Simulation summary

tetragonal Ag2GaAlTe4 [#82] was studied in HSE06+D3, where its average volume per atom equals 29.2 Å3/atom.

Within optB86b-vdW, monoclinic diantimony tritelluride [#12] is found to have an average volume per atom of 32.4 Å3/atom. As measured, Sb2Te3 (R-3m) has a volume of 31.97 Å³/atom (302 K, diffraction).